Simulation summary

HISS gives Ca2La2Zn2Al (space group R-3m) (periodic 2/2 multilayer) an electronic density of states near the Fermi level (within about 0.4 eV) of 0.835 states/eV per atom.
PBEsol gives Fe2CoNi2Ir7 (space group Cmm2) (periodic 2/2 multilayer) a formation energy per atom of 0.0 eV per atom.
OFR2 predicts that Cu3Ru3Ir2 (space group P-6m2) (periodic 1/1 multilayer) has an electronic density of states near the Fermi level (within about 0.4 eV) of 1.225 states/eV per atom.
HSE06 gives HfNbSi2C4 (space group Pm) (periodic 1/1 multilayer) an electronic density of states near the Fermi level (within about 0.4 eV) of 0.205 states/eV per atom.
TPSS gives SiGe (space group P21) (2 + 2 superlattice) a calculated energy band gap of 0.5 eV. Experiment gives Si0.5Ge0.5 (alloy, amorphous) an optical gap of 1.43 eV (film, hydrogenated a-Si,Ge:H, about 50 at.% Ge, magnetron sputtered, Tauc plot).
GFN1-xTB (tight binding) gives WZ indium phosphide a bulk modulus of 68 GPa. As measured, InP (F-43m) has a bulk modulus of 71 GPa (from measured elastic constants).
PBEsol gives Zr3Ti3CN2 (space group P-31m) (2 + 2 superlattice) a V/N of 14 Å³/atom.
LDA gives YScC3N6 (space group Cm) (periodic 1/1 multilayer) (remark: doubtful: it includes the strain energy of another functional's geometry) a formation energy per atom of -1.0 eV per atom.
TPSSh predicts that Y2SeSF2 (space group P2/m) (periodic 1/1 multilayer) has a calculated energy band gap of 3.3 eV.
HSE06 gives Ga2SbAs (space group P3m1) (periodic 1/1 multilayer) an electronic density of states near the Fermi level (within about 0.4 eV) of 0.022 states/eV per atom.
PBEsol predicts that Ag2SiSTe2 (space group Cmc2_1) has a directionally averaged hole effective mass (harmonic mean) of 0.533 m0.
TM gives a sheet of Ni2SnTe2 an electronic density of states near the Fermi level (within about 0.2 eV) of 0.524 states/eV per atom.
CAM-B3LYP predicts that Li2LaBiSe4 (space group P2/m) has a calculated energy band gap of 4.4 eV.
r2SCAN gives Mn4Fe2Pb3Ge3 (space group Pmmm) (periodic 1/1 multilayer) an electronic density of states near the Fermi level (within about 0.4 eV) of 0.556 states/eV per atom, a spin polarization P close to the Fermi level of 3.72 % and a max. atomic spin moment ms of 2.829 μB.
r2SCAN predicts that Pt6AgAu (space group P4/mmm) (periodic 2/2 multilayer) has a calculated energy band gap of 0.0 eV.
PBEsol predicts that K2AlRhSeS3 (space group Cm) (periodic 1/1 multilayer) has a conduction-band effective mass of 0.52 m0.
r2SCAN-L gives Na2ZnFeF6 (space group Amm2) (periodic 2/2 multilayer) a max. atomic spin moment ms of 3.655 μB.
PBEsol gives TaNbRu2Co2Al2 (space group P-4m2) (periodic 1/1 multilayer) a crystal density of 9.838 g/cm^3, a mean nearest-neighbour distance of 2.604 Å, a unit-cell parameter a of 4.256 Å, a lattice parameter c of 6.038 Å, an avg. distance from Nb to its 8 NNs of 2.612 Å and an avg. distance from Ta to its 8 NNs of 2.606 Å.
PBEsol+DMFT predicts that 1T-CrTe2 (space group P-3m1) has a calculated energy band gap of 0.0 eV.
PBEsol gives SrAu2Sn2 (space group P4/nmm) a formation energy per atom of -0.6 eV per atom.
LAK predicts that PbZr3 (space group I4/mmm) has a calculated energy band gap of 0.0 eV. Experimentally, PbZr3 (A15, Pm-3n) has a band gap of 0 eV (a metal, no gap).
PET-OMat-S (machine-learned potential) predicts that LaYNi2Au (space group Amm2) (periodic 1/1 multilayer) has a formation energy per atom of -0.6 eV per atom.
PET-OMAD-S (machine-learned potential) gives La2ScGaC (space group P4/mmm) a C44 of 33.37 GPa, a highest Γ-point phonon frequency of the simulation cell of 294.4 cm-1, a ν (Hill average) of 0.298, a longitudinal sound speed in the polycrystalline material of 4.374 km/s, a transverse sound velocity vt of the polycrystalline aggregate of 2.345 km/s and a ΘD (elastic) of 270.3 K.
PBEsol predicts that HgSnSe (space group Cmme) has a reflectance (589 nm) of 63.59 %, a RI at 589 nm of 4.284, an imaginary refractive index (589 nm) of 4.376, a RI at 193 nm of 0.958 and an imaginary refractive index (193 nm) of 1.669.
PBEsol+DMFT predicts that Hf4PdCu (space group Cmmm) has a largest long-lived d-shell local moment in the paramagnetic state of 0.017 μB, a largest instantaneous d-shell magnetic moment of 0.786 μB and a quasiparticle mass enhancement 1/Z of 1.004.
MACE-MPA-0 (machine-learned potential) predicts that Nb2Ir3Ru3 (space group P-6m2) (periodic 1/1 multilayer) has a bulk modulus of 324 GPa.
r2SCAN predicts that LaVN2 (space group P4/mmm) has an electronic density of states near the Fermi level (within about 0.4 eV) of 0.364 states/eV per atom.
r2SCAN+D3(BJ) predicts that TiSnSe4 (space group C2/m) has a unit-cell parameter a of 13.67 Å, a unit-cell edge length b of 3.677 Å, a lattice parameter c of 6.550 Å, a crystal density of 5.506 g/cm^3, a mean nearest-neighbour distance of 2.600 Å and a lattice parameter β (conventional cell) of 117.9 °.
EV93 predicts that Ag8InSbBi2 (space group P-4m2) (periodic 2/2 multilayer) has an electronic density of states near the Fermi level (within about 0.4 eV) of 0.324 states/eV per atom.
LDA predicts that ZrV2Mn (space group P4/mmm) (remark: doubtful: it includes the strain energy of another functional's geometry) has a formation energy per atom of 0.0 eV per atom.
optPBE-vdW predicts that InSnCu2 (space group P-6m2) (periodic 3/3 multilayer) has an electronic density of states near the Fermi level (within about 0.4 eV) of 0.373 states/eV per atom.
PBEsol gives PtMg3 (space group Pm-3m) (remark: doubtful) an imaginary refractive index (589 nm) of 3.992.